Calculated properties

Compound & Space group & System & Method & Remark & Result & lab value \\
\hline
Co$_9$Ta$_2$Ti & P4/mmm, No. 123 & under 7.5 GPa pressure & PET-OMat-S (machine-learned potential) & - & volume 11.4 Å³ per atom & - \\
TiSi$_2$O$_6$ & C222, No. 21 & - & GGA-PBE & - & density 2.286 g/cm³; mean distance to the nearest neighbour 1.658 Å; lattice constant a 5.200 Å; lattice constant b 9.513 Å; lattice constant c 5.874 Å; mean distance from the Ti site to its 4 nearest neighbours 1.815 Å & - \\
CuAu-ordered AlGaN$_2$ & - & - & GGA-PBEsol & - & theoretical smallest direct gap 2.796 eV & - \\
MnCdSe$_2$ & R$\bar{3}$m, No. 166 & - & LDA & - & net magnetic moment 0.00 μB per atom & - \\
LiW2O4 & Fd-3m & - & PET-OMAD-S (machine-learned potential) & - & volume 10.1 Å³ per atom & - \\
Cd$_2$Sb$_2$O$_7$ & Fd$\bar{3}$m, No. 227 & (001) plane strained biaxially by -2% & HSE06@PBE & - & theoretical smallest direct gap 2.127 eV & - \\
MnRu2CoGe2 & P3m1 & - & GGA-PBEsol & - & volume 12.8 Å³ per atom & - \\
Bi$_4$Pt$_4$GdLa$_3$ & P$\bar{4}$3m, No. 215 & [001] axis strained uniaxially by +1.5% & MACE-MPA-0 (machine-learned potential) & - & volume 27.6 Å³ per atom & - \\
ZrHfMgBaO$_6$ & I$\bar{4}$, No. 82 & - & HSE06 & - & theoretical smallest direct gap 5.402 eV & - \\
face-centered cubic Pd & - & - & rSCAN & - & volume 15.0 Å³ per atom & volume 14.75 Å³/atom (diffraction) \\
TiSiO$_4$ & Cmmm, No. 65 & [001] axis strained uniaxially by +1.5% & rigid-ion Morse (force field) & - & energy relative to the unstrained cell 2.195 meV/atom; uniaxial stress, positive in tension 4.945 GPa & - \\
Sb$_2$S$_3$ & - & ultrathin sheet, ε = +1.6% along the shortest lattice translation, zero transverse strain & PBE+D4 & - & theoretical band gap 0.66 eV & - \\
Ge3SSeTe & Cm & under +4.5% shear between [010] and [001] & revPBE & - & theoretical smallest direct gap 0.516 eV & - \\
CdS & P63mc & - & BLYP+D3 & - & mean electron effective mass 0.12 electron masses & CdS (phase not stated): electron mass 0.2 m_e (isotropic) \\
Mo2Se3Te & P3m1 & -1.5% uniaxial strain along [0001] & PBE+D3(BJ) & doubtful & mean electronic relative permittivity 16.09; long-wavelength refractive index (mean over directions) 4.011 & - \\
FeCoGeSi & P21 & +1.5% biaxial strain in the (001) plane, other dimensions held & GGA-PBE & - & mean distance to the nearest neighbour 2.341 Å; shortest distance from Si to its first shell of neighbours 2.320 Å; longest distance from Si to its first shell of neighbours 2.900 Å & - \\
ZnSiN$_2$ & Ima2, No. 46 & - & SCAN & doubtful & density of states within about 0.2 eV of the Fermi level 0.027 states/eV per atom & - \\
AlGaInN$_3$ & Cm, No. 8 & [100] axis strained uniaxially by +3% & GGA-PBE & - & mean electron effective mass 0.14 electron masses & - \\
MoWS$_3$Se & P3m1, No. 156 & - & LDA & - & volume 17.5 Å³ per atom & - \\
Ti5NbN6 & P-3m1 & - & LDA & - & volume 9.3 Å³ per atom & - \\
TiHfPb$_2$O$_6$ & R3m, No. 160 & - & WC & - & formation energy -2.59 eV per atom & - \\
GaInSe$_2$ & P$\bar{6}$m2, No. 187 & - & PBE+D3(BJ) & - & volume 26.7 Å³ per atom & - \\
Sn$_2$TiS$_4$Se$_2$ & P3m1, No. 156 & - & PET-MAD-S 1.6+D3(BJ) (machine-learned potential) & - & formation energy -0.83 eV per atom & - \\
NbTaSrLi$_2$O$_7$ & P4/nmm, No. 129 & - & MACE-MPA-0 (machine-learned potential) & - & shear modulus (Hill average) 70.30 GPa; Young's modulus (Hill average) 176.4 GPa; highest zone-centre vibration of the computed cell 776.2 cm⁻¹; energy relative to the P4/mmm order 0.418 meV/atom & - \\